Simulation summary

In the lab, Cu0.2Au0.8 (alloy) shows a mean surface energy of 1.14 J/m² (1123 K). vdW-DF-cx predicts that the (100) surface of Au4Cu [I4/m] (12.8 Å film) (remark: doubtful: it includes the strain energy of another functional's geometry) has a surface energy per unit area of 1.76 J/m².

r²SCAN+rVV10 gives the point defect Al(Ag)[0] (next to 2 Ag, 6 Al and 4 Co) in Co3Ag2Al3 [C2, #5] (32-atom cell) a near-Fermi-level density of states (DOS, window half-width ≈ 0.4 eV) of 0.397 states/eV per atom, a spin polarization P close to the Fermi level of -26.06 %, a total magnetic moment per cell of 17.39 μB and a largest local spin magnetic moment μ_spin of 1.612 μB.

r²SCAN predicts that the (100) FeCoPtNi surface [I-4m2, #119] (7.3 Å film) has an average nearest-neighbour interatomic distance of 2.485 Å, a slab thickness d between the centres of the outermost atoms of 5.532 Å and a minimum atomic pair distance r_min of 2.429 Å.

HSE06 predicts that the (110) surface of Pd2AuBi [Fm-3m] (9.3 Å film) (remark: doubtful: it includes the strain energy of another functional's geometry) has a surface energy per unit area of 0.79 J/m².

PBEsol predicts that the (001) VP4 surface [C2/c, #15] (10.8 Å film) has a near-Fermi-level density of states (DOS, window half-width ≈ 0.2 eV) of 0.465 states/eV per atom.

HSE06 predicts that the (100) surface of Ca3HfZr2N6 [C2/m] (7.0 Å film) has a theoretical direct gap Eg,dir of 1.769 eV.

r²SCAN predicts that the (010) surface of Ca2LaTaO6 [C2/m] (8.8 Å film) (remark: doubtful: the cells may differ in a second way, such as a distortion that only some of them made, so their differences needn't come from the stated change) has a surface energy per unit area of 1.40 J/m².

r²SCAN predicts that the point defect Lu(Zr) (site 2 of 2) in HfZr2SiC4 [P3m1, #156] (12.5% Lu) has a lattice constant a of 3.463 Å, a cell length c of 11.48 Å, an avg. dopant–NN distance (4 neighbors) of 2.266 Å and a per-atom volume change ΔV/V0 of 0.559 %.

MACE-MPA-0 (machine-learned potential) predicts that the point defect Nb(i)[0] in Sc2TaNbO8 [P2, #3] (24-atom cell, from the pure elements) has an E_form of 3.02 eV.

r²SCAN+D3(BJ) predicts that a neutral S-on-Re antisite (next to 6 S) in MoReS3Se [Cm] (24-atom cell) has an average nearest-neighbor outward relaxation at the defect site of 0.055 Å and a greatest distance moved by any host atom of 0.140 Å.

PBEsol predicts that the (11-20) MgZn3S3Se surface [P3m1, #156] (9.7 Å film) has a CBM depth below vacuum of 3.55 eV.

HSE06 gives the (100) surface of MgCd2SSe2 [Cmc21] (12.6 Å film) an ionization potential (IP) of 6.78 eV.

HSE06 gives the (111) Y6In2N surface [Fm-3m, #225] (5.5 Å film) an E_vac − EF of 3.76 eV.

SCAN gives L12 TiCo3 [Pm-3m, #221] (remark: doubtful) a near-Fermi-level density of states (DOS, window half-width ≈ 0.4 eV) of 0.590 states/eV per atom, a spin polarization P close to the Fermi level of -83.96 % and a largest local spin magnetic moment μ_spin of 1.273 μB.

PET-MAD-S 1.6 (machine-learned potential) gives Sc2As [P-62m, #189] a formation energy of -1.08 eV atom⁻¹.

PBEsol gives the point defect In(Zn) in Ag4Zn [C2/m, #12] (1 in 7) a near-Fermi-level density of states (DOS, window half-width ≈ 0.4 eV) of 0.262 states/eV per atom.

r²SCAN gives the point defect Cu(i)[0] in Co2AgCu2Al5 [Cm, #8] (30-atom cell, from the pure elements) an E_form of -0.08 eV.

r²SCAN+SOC predicts that the (10-10) Mg6Pt2Ag surface [P-3m1, #164] (11.9 Å film) has a near-Fermi-level density of states (DOS, window half-width ≈ 0.2 eV) of 0.353 states/eV per atom.

r²SCAN gives CrMn2Ga [P4/mmm, #123] (remark: doubtful) a volume of 14.5 A^3/atom.

HSE06 gives the point defect C(i)[0] in Mo3Cr2N5 [P-6m2, #187] (40-atom cell) a near-Fermi-level density of states (DOS, window half-width ≈ 0.4 eV) of 0.500 states/eV per atom.

LDA predicts that the point defect Mg(Y)[0] in Mg3Y3AgCuZn [P-6, #174] (27-atom cell, from the pure elements) (remark: doubtful: it includes the strain energy of another functional's geometry) has an E_form of 0.77 eV.

LDA predicts that CaNbRh [P4/nmm] has a near-Fermi-level density of states (DOS, window half-width ≈ 0.4 eV) of 0.760 states/eV per atom.

PET-OMat-S (machine-learned potential) gives FeCoPt4Ni6 [Immm, #71] a formation energy of -0.11 eV atom⁻¹.

r²SCAN predicts that V6CrOs3Ru2 [Immm, #71] has a polycrystalline shear wave velocity of 3.288 km/s and an elastic Debye temperature θD of 462.6 K.

PBEsol predicts that the (010) AuAsTe4 surface [C2/m, #12] (4.2 Å film) (remark: doubtful) has a near-Fermi-level density of states (DOS, window half-width ≈ 0.2 eV) of 0.583 states/eV per atom.

In the lab, MnPt3 (Pm-3m) shows an ordered moment of 3.6 μB (for Mn, 77 K, neutron diffraction with magnetization). HSE06 predicts that L12 MnPt3 [Pm-3m] has a near-Fermi-level density of states (DOS, window half-width ≈ 0.4 eV) of 0.499 states/eV per atom, a spin polarization P close to the Fermi level of 8.06 % and a largest local spin magnetic moment μ_spin of 4.301 μB.

r²SCAN predicts that the (11-20) Sc2SnN surface [R-3m, #166] (8.2 Å film) has an average nearest-neighbour interatomic distance of 2.358 Å, a slab thickness d between the centres of the outermost atoms of 6.904 Å and a minimum atomic pair distance r_min of 2.068 Å.

r²SCAN predicts that Pb3SSeTe [Imm2] has a lattice constant a of 4.393 Å, a b of 6.271 Å and a cell length c of 13.21 Å.

PBEsol gives CdZn5Se4TeS [P3, #143] a density ρ of 5.371 g/cc, an average nearest-neighbour interatomic distance of 2.427 Å, a lattice constant a of 7.011 Å, a cell length c of 6.644 Å, an average nearest-neighbor distance around Te (CN = 4) of 2.622 Å and an average nearest-neighbor distance around S (CN = 4) of 2.342 Å.

PBEsol predicts that the (010) surface of Cr3C [Pnma] (9.9 Å film) has an E_vac − EF of 4.23 eV.

HSE06 predicts that a neutral As-on-Ga antisite (site 2 of 2) in In6Ga2As7Sb [Cm] (48-atom cell, from the pure elements) (remark: doubtful: it includes the strain energy of another functional's geometry) has an E_form of 1.87 eV.

r²SCAN predicts that La2CrAl3 [P6_3/mmc, #194] has a lattice constant a of 5.842 Å and a cell length c of 9.148 Å.